First-principles data

Compound, Space group, System, Method, Result, measured
HoAu₃Al₇, "R3̄c, #167", -, r2SCAN+rVV10, volume 18 Å³/atom, volume = 17.58 Å³/atom (diffraction)
La₃Rh₄P₄, "Immm, #71", -, r2SCAN, volume 19 Å³/atom, -
tetragonal zircon BiVO4, I41/amd, "temperature: 300, grain: 20", PBEsol, lattice thermal conductivity in its best direction at 300 K by the Boltzmann equation in PBEsol 3.00 W/(m K); mean lattice thermal conductivity with one isotope of each element at 300 K by the Boltzmann equation in PBEsol 2.32 W/(m K); share of the heat-carrying phonons' scattering that is by four-phonon collisions at 300 K by the Boltzmann equation in PBEsol 15.1 %; free path beyond which half of the heat is carried at 300 K by the Boltzmann equation in PBEsol 11.2 nm; lattice thermal conductivity along a at 300 K by the Boltzmann equation in PBEsol 1.97 W/(m K); lattice thermal conductivity along b at 300 K by the Boltzmann equation in PBEsol 1.97 W/(m K), "BiVO4 (C2/c): thermal conductivity = 1.74 W/(m K) (polycrystal, 96% dense, 295 K, laser flash diffusivity with DSC heat capacity)"
La₄Sb₂Te, "I4̄2d, #122", -, revTPSS, formation energy -1.3 eV/atom, -
LiCaMgSiN₃, "C2/m, #12", -, "r2SCAN with the gap of HSE06, with independent particles", film's extinction coefficient k at 532 nm 0.00; film's refractive index n at 532 nm 2.11, -
Sr₂Pb₃O₈, "C2/m, #12", -, Boltzmann equation in r2SCAN, "share of the lattice thermal conductivity that is tunnelling between modes at 300 K by the Boltzmann equation in r2SCAN 3.92 %; ratio of the best direction's lattice thermal conductivity to the worst's at 300 K by the Boltzmann equation in r2SCAN 1.37; lattice thermal conductivity in its worst direction at 300 K by the Boltzmann equation in r2SCAN 4.88 W/(m K); mean width of the phonons, as a share of their frequency, at 300 K by the Boltzmann equation in r2SCAN 2.04 %; mean lattice thermal conductivity in r2SCAN at 300 K 5.79 W/(m K)", -
CsHg₃Bi, "Cmcm, #63", (112) face, r2SCAN+rVV10, work function 3.4 eV, -
LiMgBN₂, "I4̄m2, #119", -, r2SCANh, magnetic moment 0.0 μB/atom, -